When LaCr3O6 [C2/m] is calculated with r2SCAN+U, the average volume per atom is 12.7 Å³ per atom.
We ran r2SCANh on AcAs [Fm-3m] and found that its average volume per atom is 33.4 Å³ per atom.
When ReSi2 (I4/mmm) is measured, the volume is 12.58 Å³/atom (diffraction). We ran r²SCAN on rhenium disilicide [No. 139] and found that its average volume per atom is 13.1 Å³ per atom.
We ran r²SCAN on ordered Sn₀.₂Si₀.₈ [No. 63] and found that its average volume per atom is 23.1 Å³ per atom.